[r2SCAN] NaAlGe (P4/nmm): calculated E_g = 0.00 eV
[HSE06] HgO₂Sr (R-3m, No. 166): calculated E_g = 4.01 eV
[HSE06] C₃FeKN₃ (Fm-3m, No. 225): calculated E_g = 4.46 eV
[G0W0 with spin-orbit coupling] ordered Mg₀.₂Zn₀.₈Cl₂ (R-3m, No. 166): calculated E_g = 6.91 eV
[HSE06] Se₁₄Sm₆SnTl₇ (R-3, No. 148) (remark: 4f levels left out): calculated E_g = 0.35 eV
[HSE06] O₃TeZn (R-3, No. 148): calculated E_g = 4.25 eV
[r2SCAN] KNa3O2 (Pn-3m): calculated E_g = 2.07 eV
[r2SCAN+rVV10] Cl₂InO₂Tl (P2₁/m, No. 11): calculated E_g = 1.75 eV
[r2SCAN] SmOs2Si2 (I4/mmm) (remark: 4f levels left out): calculated E_g = 0.00 eV
[DD-r2SCANH with spin-orbit coupling] BaMgNa₂O₈P₂ (P-3m1, No. 164): calculated E_g = 9.19 eV
[HSE06] SrCu2GeSe4 (Ama2): calculated E_g = 1.71 eV
[DD-r2SCANH with spin-orbit coupling] SbB3O6 (C2): calculated E_g = 6.75 eV
[r2SCAN+rVV10] ClZr (R-3m, No. 166): calculated E_g = 0.00 eV
[HSE06] HgSO4 (Cmcm): calculated E_g = 3.14 eV; vs measured: HgSO4 (Pmn21): band gap = 4.13 eV (298 K, UV-Vis-NIR transmittance)
[HSE06] ZnIn2Se4 (I-4): calculated E_g = 1.95 eV; vs measured: band gap = 1.82 eV (defect chalcopyrite, photoelectric)
[r2SCAN+rVV10] BrIN₂Th₂ (P4mm, No. 99): calculated E_g = 2.98 eV